Calculated properties

HgPb4S5 in R-3m by r2SCAN meta-GGA => directional harmonic mean hole mass ⟨1/mh*⟩⁻¹ 0.360 m₀
SmPt2Zn2 in P4/mmm, +0.8% biaxial strain in the (110) plane by SevenNet-0 (machine-learned potential) (remark: doubtful: it relaxed to a cell whose proportions differ from the given one's by over 8%) => mean biaxial stress (tension positive) 1.005 GPa
GaBiTe2 in P-1 by DFT (PBEsol) => volume 29.5 Å³ per atom
Mg2Ge5ZnO8 in P4mm, under 1 GPa pressure by B3LYP => onset energy of strong light absorption (abs. coeff. 10/μm) 4.218 eV, R at 589 nm 15.32 %, 589 nm refractive index 2.287, k at 589 nm 0.000, 193 nm refractive index 2.524, k at 193 nm 1.350
ScRu2As2 in I4/mmm by PET-MAD-S 1.6 (machine-learned potential) (remark: without LO-TO splitting) => highest Γ-point phonon frequency 304 cm-1
Cu4ZnCdAl2Te8 in Amm2, +0.5% biaxial strain parallel to (001) by DFT (PBEsol) => volume 27.2 Å³ per atom
corundum-type vanadium sesquioxide in R-3c, under biaxial strain of +1% in the (11-20) plane, other dimensions fixed by DFT (PBEsol) (remark: doubtful) => strain energy Es 3.144 meV/atom, mean biaxial stress (tension positive) 5.760 GPa
B2AsN in R3m by r2SCAN meta-GGA => crystal density 4.708 g/cm^3, average nearest-neighbor distance 1.720 Å, unit cell dimension a 3.031 Å, lattice constant c 29.42 Å, average distance from the N site to its 4 nearest neighbors 1.751 Å
BaCrPO6 in P312 by vdW-DF-cx => magnetization M 0.11 Bohr magnetons per atom
NbNiGe in Pnma by r2SCAN meta-GGA => distance from Nb to its farthest first-shell neighbor 3.471 Å
La2PdNiSn2 in P-6m2 by PET-OMat-S (machine-learned potential) (remark: doubtful: it relaxed to a cell whose proportions differ from the given one's by over 8%) => incompressibility 62 GPa
FeCo2Al3 in I4/mmm by r2SCAN meta-GGA => incompressibility 199 GPa
BaPdAgGa in R3m by r2SCAN meta-GGA => ΔEf -0.49 eV atom⁻¹
Fe4CoGe2 in R-3m by r2SCAN meta-GGA => magnetization M 1.42 Bohr magnetons per atom
WAgCoCu in F-43m by DFT (PBEsol) => min. optical phonon freq. at Γ (imag. as negative) 140.4 cm-1
MgVN2 in R-3m, alternating spin-up and spin-down (11-20) planes by HISS => maximum local spin moment 0.850 μB
Na2SeO4 in Cmcm by r2SCAN meta-GGA => volume 13.6 Å³ per atom [experiment: Na2SeO4 (Fddd): volume = 13.94 Å³/atom (diffraction)]
Mn2FePtNi8 in Cm, -0.8% biaxial strain parallel to (100) by DFT (PBEsol) => unit cell dimension a 8.762 Å, unit-cell edge length b 4.991 Å, lattice constant c 6.097 Å, crystal density 10.34 g/cm^3, average nearest-neighbor distance 2.458 Å, minimum first-shell distance around Pt 2.495 Å
KAgPtF6 in P312, -2% biaxial strain parallel to (0001) by r2SCAN meta-GGA => unit cell dimension a 5.889 Å, lattice constant c 5.235 Å, crystal density 4.816 g/cm^3, average nearest-neighbor distance 2.083 Å, minimum first-shell distance around K 2.644 Å, distance from K to its farthest first-shell neighbor 2.644 Å
NaPbLaBr6 in P3 by PET-MAD-S 1.6 (machine-learned potential) => incompressibility 34 GPa
Mn3PO7 in R3m by PBEsol+DMFT => maximum long-time d-shell magnetic moment in the paramagnetic phase 3.848 μB, maximum equal-time d-shell moment 3.927 μB
indium arsenide in P63/mmc by DFT (PBEsol) => volume 22.9 Å³ per atom [experiment: InAs (F-43m): volume = 27.79 Å³/atom (diffraction)]
Na2YBiTe4 in P2/m by N12-SX (remark: doubtful) => effective mass of electrons 0.20 m₀
Hf2PtS2Se4 in Cm, -2% uniaxial strain along [001] by evGW0@r2SCAN => theoretical energy band gap 1.75 eV